{"compound": "Pb3SSeTe", "space_group": "Imm2", "method": "DFT-HSE06", "theoretical band gap [eV]": 0.77}
{"compound": "B2 AlPd", "space_group": "Pm-3m", "system": "biaxial ε_∥ = +1.6%, (001) plane", "method": "optB88-vdW", "remark": "doubtful: the k-mesh, or the interpolation on it, may be too coarse", "volume [Å³ per atom]": 14.8}
{"compound": "GaLiY", "space_group": "C2/m", "method": "SevenNet-0 (machine-learned potential)", "remark": "doubtful: it relaxed to a cell whose proportions differ from the given one's by over 8%", "shear modulus (Hill average) [GPa]": 16.21, "Young's modulus (Hill average) [GPa]": 44.00, "Poisson's ratio (Hill average)": 0.357, "longitudinal speed of sound in a polycrystal [km/s]": 4.082, "transverse speed of sound in a polycrystal [km/s]": 1.923, "elastic Debye temperature [K]": 233.9}
{"compound": "BNH2", "space_group": "P43212", "system": "at 1.5 GPa", "method": "r2SCAN+D4", "volume [Å³ per atom]": 8.3, "observed": "BNH2 (P43212) at ambient pressure: volume 10.14 Å³/atom (diffraction)"}
{"compound": "Ga2CdZnBa", "space_group": "Imm2", "method": "DFT-HSE06", "bulk modulus [GPa]": 45}
{"compound": "CoAl7MoNb2", "space_group": "Cm", "method": "r2SCAN+rVV10", "density of states within about 0.4 eV of the Fermi level [states/eV per atom]": 0.397}
{"compound": "BiInZr6", "space_group": "Pm-3", "method": "HSE12s", "density of states within about 0.2 eV of the Fermi level [states/eV per atom]": 1.032}
{"compound": "Ni2PtFe2Mn", "space_group": "Pmmm", "method": "SevenNet-l3i5 (machine-learned potential)", "remark": "doubtful: it relaxed to a cell whose proportions differ from the given one's by over 8%; without LO-TO splitting", "top optical phonon [cm⁻¹]": 246}